Calculated properties

Crystal; Space group; System; Theory; Remark; Result; experiment
A-type lanthanum oxide; -; at a (0001) biaxial strain of +1.5%; DFT (LDA); -; "computed widest gap near the Fermi level 3.563 eV; computed gap between filled and empty levels 3.563 eV"; unstrained La2O3 (P-3m1): band gap 5.5 eV (optical edge)
cubic Fe (iron); No. 225; (111) slab, film 9.8 angstroms in thickness; DFT-r2SCAN; doubtful; density of states within about 0.2 eV of the Fermi level 1.720 states/eV per atom; -
trigonal ordered ZrSe0.5Te1.5; No. 156; neutral Se self-interstitial (Se_i), pure-element reservoirs, 24-atom supercell; DFT (LDA); doubtful: it includes the strain energy of another functional's geometry; defect formation energy 0.32 eV; -
β-LiAl; Fd-3m; Ag substituting for Li, 1 in 16; PET-MAD-S 1.6 (machine-learned potential); -; substitution energy 0.68 eV; -